1. SnSb2Te4 (space group R-3m), +2.4% biaxial strain in the (0001) plane, other dimensions held: HSE06 calculated smallest direct gap 0.622 eV
2. CaMoO4 (space group Cmcm): PBEsol calculated smallest direct gap 3.730 eV [expt.: CaMoO4 (I41/a): band gap 3.87 eV (powder, optical band gap)]
3. Ba2NF (space group R-3m): HSEsol+SOC calculated smallest direct gap 1.819 eV
4. LaScCu2O2Te2 (space group P4mm), lattice parameters set to LuScCu2O2Te2 values: HSE06 calculated smallest direct gap 1.953 eV
5. MgCd4Se5 (space group I-4m2): N12-SX calculated smallest direct gap 1.875 eV
6. Al4PAs3 (space group R3m), ε_biax = +2% in the (0001) plane, all other strains zero: DD-r2SCANH calculated smallest direct gap 2.784 eV
7. NbIrSi (space group F-43m): r2SCAN calculated smallest direct gap 1.280 eV
8. SrMg2H6 (space group P-31m), (11-20)-plane biaxial strain: -0.75%: HSE06 calculated smallest direct gap 4.024 eV, energy relative to the unstrained cell 0.312 meV/atom, mean in-plane stress, positive in tension -0.515 GPa
9. K2CsNbO4 (space group I-4): LDA calculated smallest direct gap 3.346 eV
10. Cd5HgTe6 (space group P31m): HSE06 calculated smallest direct gap 1.257 eV
11. BeCd3S2Se2 (space group R3m): PBEsol calculated smallest direct gap 0.826 eV
12. ZnSiSb2 (space group I-42d), (100)-plane biaxial strain: +1%: DD-RSH-CAM calculated smallest direct gap 1.124 eV
13. InGaBr6 (space group C2): SCAN calculated smallest direct gap 3.015 eV
14. ZrGe2O6 (space group P-31m): HSE06 calculated smallest direct gap 5.525 eV
15. Ba3Lu4O9 (space group R3), (10-10)-plane biaxial strain: +2.4%: HSE06 calculated smallest direct gap 4.858 eV [expt.: unstrained Ba3Lu4O9 (R3): band gap 5.64 eV (powder, diffuse reflectance)]
16. Ga3AlSbAs3 (space group Pm): LDA (remark: doubtful: the gap is so narrow that the bands may be crossed or inverted) calculated smallest direct gap 0.062 eV